rutile-type IrO₂ by vdW-DF-C09 → DOS near E_F (about ±0.2 eV) 0.470 states/eV per atom
D022 VPt₃ (I4/mmm, tetragonal), under biaxial strain of +2.4% in the (001) plane by DFT (PBEsol) → net magnetic moment μ 0.07 μB/atom; vs experimental value: unstrained VPt3 (I4/mmm): saturation moment per atom 0.025 μB (4.2 K, high-field magnetization to 150 kOe)
W₃Si₅C₈ (P3m1, trigonal) by PET-OMAD-S (machine-learned potential) → bulk modulus B_0 223 GPa
SrCdF4 (Cmcm) by DFT (PBEsol) (remark: doubtful) → directional harmonic mean hole mass ⟨1/m_h*⟩⁻¹ 2.463 m_0
Cu₂MnSiSSe₃ (Cm, monoclinic) by HSE06 hybrid DFT → calculated electronic band gap 2.03 eV
TlI-type SnS by r2SCAN+rVV10 → heat of formation -0.56 eV/atom; vs experimental value: SnS (Pnma): formation enthalpy -100 kJ/mol (298 K)
InGa₃PAs₃ (Pmm2, orthorhombic) by vdW-DF-C09 → average volume per atom 23.8 Å³ per atom
Co₅Al intermetallic (P4/mmm, tetragonal) by PET-OMat-S (machine-learned potential) (remark: doubtful: the cell is unstable against strain in DFT) → elastic stiffness coefficient c44 135.0 GPa, Poisson's ratio (Voigt–Reuss–Hill average) 0.359, aggregate compressional wave velocity V_P 5.603 km s⁻¹, transverse sound velocity v_t of the polycrystalline aggregate 2.624 km s⁻¹, Debye temperature (elastic) 392.0 K
Ag2ZnSi2 (C2/m) by HSE06 hybrid DFT → calculated electronic band gap 0.00 eV
MgSnO₂ (magnesium tin oxide) (I4mm, tetragonal) by MACE-MPA-0+D3(BJ) (machine-learned potential) → heat of formation -2.02 eV/atom
Ba₃Bi₂ intermetallic (R3̄c, rhombohedral) by DFT (PBEsol) → average volume per atom 52.0 Å³ per atom
Ta₅C₃As₂ (R3̄m, rhombohedral), in the Ta₅C₃P₂ lattice by r2SCAN meta-GGA → DOS near E_F (about ±0.2 eV) 0.357 states/eV per atom
NaSr2Fe2N3 (C2/c) by DFT (PBEsol) → calculated minimum vertical band gap 0.308 eV
infinite-layer GdNiO₂, P = 12 GPa by TASK → DOS near E_F (about ±0.2 eV) 0.150 states/eV per atom, spin polarization ratio near the Fermi energy 21.89 %, largest atomic spin magnetic moment 6.763 Bohr magnetons
Pd2CuSn4 (R-3m) by GAM → heat of formation -0.18 eV/atom
cinnabar (HgS) (P3221), +4.5% shear strain between [1-100] and [11-20] by PET-MAD-S 1.6+D3(BJ) (machine-learned potential) → total energy per atom referenced to zero strain 2.199 meV/atom, shearing stress (τ) 0.668 GPa
LuZnPTe (R3̄m, rhombohedral) by SCAN+rVV10 (remark: doubtful: it includes the strain energy of another functional's geometry) → heat of formation -0.89 eV/atom
FeAlGe (iron aluminum germanide) (I4mm, tetragonal) by WC → net magnetic moment μ 0.33 μB/atom
Li₂NbO₃ (lithium niobium oxide) (Immm, orthorhombic) by r2SCAN meta-GGA → heat of formation -2.61 eV/atom
TaNbCo₂Si₄ (tantalum niobium cobalt silicide) (P4̄m2, tetragonal) by HSE06 hybrid DFT → calculated electronic band gap 0.00 eV
Y₅ScNi₂Zn₄ intermetallic (C2/m, monoclinic), under biaxial strain of +2% in the (001) plane by HSE06 hybrid DFT → DOS near E_F (about ±0.4 eV) 0.533 states/eV per atom, total energy per atom referenced to zero strain 6.532 meV/atom, direction-averaged in-plane stress σ_ip (positive for tension) 2.477 GPa
BeHg₃Te₃S (R3m, rhombohedral) by HISS+SOC → calculated electronic band gap 1.04 eV
FeRh2Ge (Fm-3m) by EV93 → net magnetic moment μ 0.90 μB/atom; vs experimental value: FeRh2Ge (L21 type, tetragonally distorted, I4/mmm): saturation moment per atom 0.547 μB (77 K, in 3 kOe field, may be unsaturated)
ilmenite-type LiNbO3 (R-3), +2.25% uniaxial strain along [1-100] by DFT (PBEsol) → total energy per atom referenced to zero strain 2.508 meV/atom, uniaxial normal stress (compression negative) 3.294 GPa
MoFeIr₂ intermetallic (P4/mmm, tetragonal) by mTASK → DOS near E_F (about ±0.2 eV) 0.562 states/eV per atom, average Fermi velocity 4.750 10⁵ m/s
HfTa₂Pt₂S₁₀ (hafnium tantalum platinum sulfide) (C2/m, monoclinic) by r2SCAN+D3(BJ) → reflectivity R(λ = 589 nm) 36.09 %, real refractive index (589 nm) 3.105, 589 nm extinction coefficient 1.607, real refractive index (193 nm) 2.072, 193 nm extinction coefficient 1.519
La₂Lu₂SiGeO (Cmcm, orthorhombic) by SevenNet-l3i5 (machine-learned potential) → heat of formation -1.45 eV/atom
PbCdSTe (R3m, rhombohedral) by r2SCAN meta-GGA → directional harmonic mean hole mass ⟨1/m_h*⟩⁻¹ 0.361 m_0
triclinic CuWO₄ by PET-OMat-S (machine-learned potential) → average volume per atom 11.8 Å³ per atom; vs experimental value: volume 11.02 Å³/atom (diffraction)
InGaSSe (R3m), +1.6% biaxial strain in the (0001) plane by DFT-LDA → average volume per atom 24.6 Å³ per atom
LiMnAu2 (Fm-3m), spins parallel by PBEsol+SOC → largest atomic spin magnetic moment 3.864 Bohr magnetons, magnitude of the largest atomic orbital magnetic moment 0.031 Bohr magnetons
Co₃PtCu₄ intermetallic (P2/m, monoclinic), under biaxial strain of +1.6% in the (001) plane by DFT (PBEsol) → average volume per atom 11.7 Å³ per atom